Compound & Space group & Case & Functional & Remark & Result & experiment \\
\hline
hexagonal perovskite Ba$_5$Ta$_4$O$_{15}$ & - & P on the O site (site 1 of 3), 1 in 15 & r²SCAN & - & ΔE$_{sub}$ 7.22 eV & - \\
ordered PbS$_{0.5}$Se$_{0.5}$ (100) & No. 129 & 13.0 Å film & HSE06 & - & calculated energy band gap 1.52 eV & bulk PbS0.5Se0.5 (alloy, Fm-3m): band gap = 0.33 eV (300 K) \\
CuSbTe & No. 198 & - & mBEEF & - & N(E) within ~0.4 eV of E$_F$ 0.492 states/eV per atom & - \\
Sr$_2$Mg$_2$SiGe & No. 99 & neutral Mg monovacancy, 24-atom cell & PBEsol & - & N(E) within ~0.4 eV of E$_F$ 0.351 states/eV per atom & - \\
B$_2$NP (110) & No. 26 & 10.0 Å film & WC & - & ionisation energy 5.17 eV & - \\
zirconium(IV) selenide & No. 166 & 2D sheet, 2 layers & HSE06+D3 & - & calculated energy band gap 1.07 eV & ZrSe2 (P-3m1): band gap = 1.1 eV (film, doped, 1 layer, 300 K, ARPES) \\
InAl$_7$PAs$_7$ & No. 8 & neutral antisite P on the As sublattice (site 4 of 5), 32-atom cell, from the pure elements & TM & doubtful: it includes the strain energy of another functional's geometry & defect formation enthalpy ΔH$_f$ -0.15 eV & - \\
SrCaBi6 & P4/mmm & In substituting for Bi (next to 8 Bi and 4 Sr), 1 in 24 & HSE06 & doubtful: it includes the strain energy of another functional's geometry & ΔE$_{sub}$ -0.03 eV & - \\
LaPb & I41/amd & (001) surface, 16.6 Å film & r²SCAN+SOC & - & calculated energy band gap 0.00 eV & - \\
ordered Sr$_{0.8}$Ca$_{0.2}$Te (110) & No. 139 & 13.1 Å film & HSE06 & - & calculated energy band gap 2.60 eV & - \\
Sr3LaFe4O12 & Im-3m & neutral O vacancy, 40-atom cell & HSE06 & doubtful & cell spin magnetic moment 36 μB & - \\
SrB$_2$MnO$_6$ & No. 148 & - & PBEsol+DMFT & - & highest long-lived on-site d-electron moment in the paramagnetic (PM) phase 2.984 μB; largest instantaneous d-electron local moment 3.175 μB & - \\
BaAu$_2$SiSe$_4$ (001) & No. 23 & 8.2 Å film & r²SCAN+rVV10 & - & CBM depth below vacuum 3.62 eV & - \\
Zr3Ni2Si4 & C2/m & (010) surface, 7.8 Å film & HSE12s & - & N(E) within ~0.2 eV of E$_F$ 0.325 states/eV per atom & - \\
TiNiGe$_2$ (101) & No. 129 & 10.1 Å film & r²SCAN+rVV10 & - & surface energy σ 1.86 J m-2 & - \\
SrCaAg$_3$ (010) & No. 63 & 13.9 Å film & v2-sregTM & - & N(E) within ~0.2 eV of E$_F$ 0.550 states/eV per atom & - \\